Calculated properties

[PBE+D3(BJ)] Mo3TaS6Se2 [P3m1, no. 156]: lattice parameter a = 3.220 angstrom, lattice constant c = 24.36 angstrom, ρ = 6.218 g/cm³, ⟨dNN⟩ = 2.438 angstrom, minimum distance from Mo to its nearest neighbors = 2.403 angstrom, maximum first-shell bond length around molybdenum = 2.526 angstrom
[PBE] MnCoP [Pnma, no. 62]: lattice parameter a = 5.883 angstrom, lattice constant b = 3.448 angstrom, lattice constant c = 6.668 angstrom [experimental value: a = 5.947, b = 3.504, c = 6.726 Å (diffraction, on the paper's own axes)]
[PBE] In2Al5As5Sb2 [R3m], +2% biaxial strain in the (0001) plane: lattice parameter a = 4.332 angstrom, lattice constant c = 72.01 angstrom, ρ = 4.184 g/cm³, ⟨dNN⟩ = 2.536 angstrom, minimum distance from Sb to its nearest neighbors = 2.670 angstrom, maximum first-shell bond length around antimony = 2.854 angstrom
[r²SCAN] RbAgCuBr4 [I-4m2]: lattice parameter a = 7.237 angstrom, lattice constant c = 9.334 angstrom, ρ = 3.916 g/cm³, ⟨dNN⟩ = 2.624 angstrom